Within PET-MAD-S 1.6 (machine-learned potential), ordered Hf0.2Zr0.6Ti0.2N (space group Cm) (remark: without LO-TO splitting) is found to have a top optical phonon of 535 cm⁻¹.
SnCdCu2O4 (space group P4mm) was studied in MACE-MPA-0 (machine-learned potential) (remark: without LO-TO splitting), where its top optical phonon equals 488 cm⁻¹.
Within PET-MAD-S 1.6 (machine-learned potential), δ-WN (space group P-6m2) (+3% (0001) biaxial strain) (remark: without LO-TO splitting) is found to have a top optical phonon of 409 cm⁻¹.
wurtzite LiCl ([0001] axis strained uniaxially by +1.6%) was studied in DFT-PBE (remark: without LO-TO splitting), where its top optical phonon equals 360 cm⁻¹. As measured, LiCl (Fm-3m) has a highest zone-centre phonon of 201 cm⁻¹ (film, far-infrared transmission).
Within GFN1-xTB (tight binding), a two-dimensional crystal of C (in-plane uniaxial ε = +1%, ⊥ shortest lattice translation) (remark: without LO-TO splitting) is found to have a top optical phonon of 1494 cm⁻¹.
Mg2CrSO8 (space group Amm2) was studied in CHGNet 0.3.0 (machine-learned potential) (remark: without LO-TO splitting), where its top optical phonon equals 1033 cm⁻¹.
alpha-SnO (space group P4/nmm) (-1% (001) biaxial strain) was studied in rVV10 (remark: without LO-TO splitting), where its top optical phonon equals 446 cm⁻¹.
Within DFT-PBEsol, CsSbP2O8 (space group P-3) ([0001] axis strained uniaxially by +0.8%) (remark: without LO-TO splitting) is found to have a top optical phonon of 1220 cm⁻¹.